When a (110)-oriented surface of MnFeB8 [P2/m] (10.0 Å thick film) is calculated with DFT-r2SCAN (remark: doubtful), the DOS near E_F (about ±0.2 eV) is 0.203 states/eV per atom.
We ran DFT-PBE on the neutral Si vacancy (site 1 of 2) in Si3GeO8 [Cmmm] (simulation box of 24 atoms) (remark: doubtful: the moment doesn't fit the electron count, so bands are partly filled on this k-mesh) and found that its net spin magnetic moment per cell is 3.655 Bohr magnetons and its maximum local spin moment is 0.434 Bohr magnetons.
When HfTi2 [C2/m] is calculated with DFT-PBEsol, the volume is 18.4 Å3/atom.
When a (010)-oriented surface of HfSiO4 [Cmmm] (13.0 Å thick film) is calculated with SCAN (remark: doubtful: it includes the strain energy of another functional's geometry), the γ_surf is 1.45 J/m^2.
We ran DFT-PBE on the neutral Te vacancy (site 4 of 4) in Ge5STe4 [Cm] (simulation box of 30 atoms) and found that its theoretical largest E_g near the Fermi energy is 0.260 eV and its theoretical E_LUMO − E_HOMO is 0.080 eV.
We ran AM05 on RhTe2 [Pa-3] and found that its DOS near E_F (about ±0.4 eV) is 0.636 states/eV per atom.
When La3Mg [Pm-3m] is calculated with DFT-PBEsol (remark: doubtful), the Fermi velocity averaged over the Fermi surface is 3.344 10⁵ m/s.
When a thin film exposing the (001) face of SrS (slab thickness of about 12 Å) is calculated with PBE0@PBE, the theoretical VBM–CBM gap is 4.34 eV.
We ran DFT-PBE on a thin film exposing the (010) face of Ga3Sn (around 8 Å in thickness, indices relative to the ordered structure's axes) and found that its a-axis lattice constant is 4.575 Å, its b-axis length is 7.746 Å, its mean nearest-neighbour (NN) spacing is 2.607 Å and its height difference Δz between the highest and lowest atoms is 5.188 Å.
We ran EAM (force field) on a (100)-oriented surface of TaNiAl2 [I-4m2] (3.8 Å thick film) and found that its γ_surf is 1.28 J/m^2.
When the (10-10) surface of TaCu [R-3m] (6.5 Å film) is calculated with DFT-PBE, the γ_surf is 1.87 J/m^2.
We ran DFT-PBEsol on Ti2TaVO8 [P1] and found that its magnetic moment per atom is 0.17 Bohr magnetons per atom.
When Ti2TaNbNi4Al8 [Fmm2] is calculated with DFT-r2SCAN (remark: doubtful: it includes the strain energy of another functional's geometry), the heat of formation is -0.32 eV atom⁻¹.
When a sheet of Sb2Se2Te [R3m] (2 layers) is calculated with LAK (remark: doubtful), the IP is 5.39 eV.
Experiment gives Al (Fm-3m) a volume of 16.41 Å³/atom (diffraction). We ran optB88-vdW on Al [Fm-3m] and found that its volume is 16.7 Å3/atom.
We ran DFT (LDA) on a neutral Al vacancy (site 3 of 3) in Al2O3 [R-3] (40-atom cell, Al-rich) (remark: doubtful: it includes the strain energy of another functional's geometry) and found that its energy of formation is 11.93 eV.